In experiments on unstrained GaN (wurtzite, P63mc), the band gap is 3.4 eV (optical). We ran HSEsol on α-GaN (on the lattice of AlN) and found that its calculated bandgap is 3.71 eV.

We ran hybrid DFT (HSE06) on 4H-Ge (+4.5% biaxial strain in the (0001) plane, other dimensions held) and found that its calculated bandgap is 0.00 eV.

In experiments on unstrained TiO2 (anatase, I41/amd), the band gap is 3.2 eV. We ran GFN1-xTB (tight binding) on anatase TiO2 in I41/amd (+3% biaxial strain in the (100) plane) and found that its calculated bandgap is 1.67 eV.

When L10 PtPd in P4/mmm is calculated with WC, the calculated bandgap is 0.00 eV.

We ran HSE06@PBE on InGa3Al2N6 in Cm and found that its calculated bandgap is 2.85 eV.

When HfGeO4 in P-4m2 (on the lattice of HfZrO4) is calculated with revPBE, the calculated bandgap is 0.21 eV.

We ran hybrid DFT (HSE06) on B2S2Te in I41md and found that its calculated bandgap is 2.69 eV.

When InCdScO4 in R3m (at 7.5 GPa) is calculated with DFT (LDA), the calculated bandgap is 1.42 eV.

As measured, unstrained InN (P63mc) has a band gap of 0.7 eV (300 K, direct). When B1 InN (on the lattice of ScN) is calculated with DFT-PBE, the calculated bandgap is 0.66 eV.

We ran DFT-PBE on Co8SiGe3 in Imm2 (at 16 GPa) and found that its calculated bandgap is 0.00 eV.

We ran DFT-PBE on Mo2W5C7 in Cm (+1.2% uniaxial strain along [001]) and found that its calculated bandgap is 0.00 eV.

We ran HSE06@PBE on Li4SrSe2Br2 in P4/mmm and found that its calculated bandgap is 3.70 eV.

When InAlAsP in P3m1 is calculated with hybrid DFT (HSE06), the calculated bandgap is 1.42 eV.

We ran GW (G0W0@PBE) on Pb2RbAsBr2 in P-6m2 and found that its calculated bandgap is 0.37 eV.

As measured, unstrained Re (P63/mmc) has a band gap of 0 eV (a metal, no gap). We ran DFT (LDA) on hcp Re (+1.5% biaxial strain in the (0001) plane, other dimensions held) and found that its calculated bandgap is 0.00 eV.

When Y2NBr3 in Ibam (at 4.5 GPa) is calculated with PBE0@PBE, the calculated bandgap is 4.96 eV.